Computed values

According to GGA-PBEsol, ordered LiBr0.2I0.8 [I4/mmm] has a lowest q = 0 optical phonon frequency ν_opt (minus sign if imaginary) of -81.65 1/cm, a direction-averaged optical dielectric constant of 4.176, a zero-frequency electronic refractive index (directional average) of 2.044 and a n_e − n_o of -0.012.
According to r²SCAN, SbRh3 [Pm-3m] (on the lattice of VRh3) has a mean nearest-neighbour distance of 2.668 angstrom and an avg. NN distance at the Sb site (12 neighbors) of 2.668 angstrom.
At the MS2 level, SrAuAs [P-6m2] shows a mean atomic volume of 25 Å^3/atom.
At the MACE-MPA-0 (machine-learned potential) level, HfZrNiSi3 [Amm2] (on the lattice of HfTiNiSi3) shows a lowest q = 0 optical phonon frequency ν_opt (minus sign if imaginary) of 113.2 1/cm.
According to r²SCAN, Cs4CdHgBr2 [Amm2] has a mean atomic volume of 52 Å^3/atom.
At the r²SCAN level, LaAl2B2 [P-3m1] (on the lattice of LaAl2C2) shows a DOS near E_F (about ±0.2 eV) of 0.383 states/eV per atom, a polarization-averaged intraband plasma energy of 4.740 eV, a basal-plane Drude plasma energy ħω_p of 4.801 eV, a ħω_p,c of 4.617 eV, an orientationally averaged ρλ figure of merit of 13.11 10⁻¹⁶ Ω m² and a basal-plane ρλ of 12.61 10⁻¹⁶ Ω m².
According to GGA-PBEsol, BaMg4GeSi2 [P4/mmm] has a stiffness matrix element C33 of 102.0 GPa, a stiffness matrix element C44 of 47.07 GPa, a Hill-averaged Poisson ratio of 0.183, a longitudinal acoustic velocity (polycrystalline average) of 5.742 km s⁻¹, a speed of sound (shear waves, polycrystal) of 3.577 km s⁻¹ and a θ_D^el of 415.4 K.
According to WC, Y4InZn [P4/mmm] (remark: without LO-TO splitting) has an ω_max(Γ) of 159 1/cm.
According to GGA-PBEsol, Mg2ThS4 [Cmmm] (remark: doubtful) has a CBM effective mass of 0.29 m_e.
According to HSE06, LaInC [P4/nmm] (on the lattice of LaInO) (remark: doubtful) has a DOS near E_F (about ±0.2 eV) of 0.716 states/eV per atom.
According to PET-OMat-S (machine-learned potential), Sc3FeRh2 [P4/mmm] has a stiffness matrix element C44 of 44.38 GPa, a Hill-averaged Poisson ratio of 0.305, a longitudinal acoustic velocity (polycrystalline average) of 5.425 km s⁻¹, a speed of sound (shear waves, polycrystal) of 2.871 km s⁻¹ and a θ_D^el of 377.0 K.
At the HSE06 level, TlHgInCl6 [P312] shows a cell length a of 6.808 angstrom, a c-axis lattice parameter of 7.118 angstrom, a density ρ of 4.257 g/cm3 and a mean nearest-neighbour distance of 2.634 angstrom.
According to PET-OMAD-S (machine-learned potential), SrB2C2 [I4/mcm] has a stiffness matrix element C44 of 57.02 GPa, a Hill-averaged Poisson ratio of 0.215, a longitudinal acoustic velocity (polycrystalline average) of 8.230 km s⁻¹, a speed of sound (shear waves, polycrystal) of 4.961 km s⁻¹ and a θ_D^el of 721.7 K.
At the AM05 level, ordered Mg0.5Cd0.5Te [P-4m2] (-1.2% biaxial strain in the (001) plane) shows an elastic strain energy of 1.202 meV/atom and an average in-plane normal stress (+ tensile, − compressive) of -0.479 GPa.
At the LDA level, ZnNi2Sb [Fm-3m] shows a bulk elastic modulus of 170 GPa.
At the GGA-PBEsol level, ordered Cd0.25Zn0.75S0.75Te0.25 [P3m1] (+0.75% uniaxial strain along [1-100]) shows an elastic strain energy of 0.277 meV/atom and a uniaxial tensile stress (negative in compression) of 0.522 GPa.
According to GGA-PBEsol, CaMgSn [P4/nmm] has a calculated electronic band gap of 0.0 eV.
At the GGA-PBEsol level, Pd2PtAl [P4/mmm] shows an E_f of -0.6 eV atom⁻¹.
According to GGA-PBEsol, Sr2In2O5 [C2/m] has a CBM effective mass of 0.26 m_e.
According to TASK, Na2Ga2O2SSe [Pm] has a calculated minimum direct energy gap of 4.339 eV.
According to PET-OMat-S (machine-learned potential), NiAs-type aluminium arsenide [P63/mmc] (+1% uniaxial strain along [0001]) has a mean atomic volume of 19 Å^3/atom. In experiments on unstrained AlAs (F-43m), the volume is 22.67 Å³/atom (diffraction).
At the GGA-PBEsol level, GaAl2P3 [P63mc] shows a calculated electronic band gap of 1.4 eV.
According to SG4, Ag2CdGeSeTe3 [Cm] (remark: doubtful: the gap is so narrow that the bands may be crossed or inverted) has a calculated electronic band gap of 0.1 eV.
At the vdW-DF level, SrSnO3 [R-3] shows a mean atomic volume of 16 Å^3/atom. Experimentally, SrSnO3 (Pnma) has a volume of 13.13 Å³/atom (diffraction).
According to GGA-PBEsol, ordered Ta0.4Nb0.6N [P-6m2] has an E_f of -1.3 eV atom⁻¹.
At the HSE06 level, SC16 GaAs [Pa-3] (+2.25% biaxial strain in the (111) plane, other dimensions held) shows a calculated electronic band gap of 0.0 eV. Measurements on unstrained GaAs (sphalerite, F-43m) find a band gap of 1.43 eV (at Γ).
According to GGA-PBEsol, CdSnS2 [C2/m] (+2.4% biaxial strain in the (001) plane, other dimensions held) has a lowest q = 0 optical phonon frequency ν_opt (minus sign if imaginary) of 29.73 1/cm.
According to rMS-RPBEl, Ag5Cu3 [P4/mmm] (+1.5% uniaxial strain along [110], other dimensions held) has a calculated electronic band gap of 0.0 eV.
At the HISS+SOC level, Ru3Ni3Ge2Si [P-62m] shows a calculated electronic band gap of 0.0 eV.
At the GGA-PBEsol level, ordered Zr1.5Ti0.5BiSb [P3m1] shows a mean atomic volume of 24 Å^3/atom.
According to r²SCAN, ordered Cd0.75Hg0.25S0.5Se0.5 [R3m] (+3% biaxial strain in the (10-10) plane, other dimensions held) (remark: without LO-TO splitting) has an ω_max(Γ) of 261 1/cm.
At the r²SCAN level, LiY2O3H [Immm] shows an E_f of -2.8 eV atom⁻¹.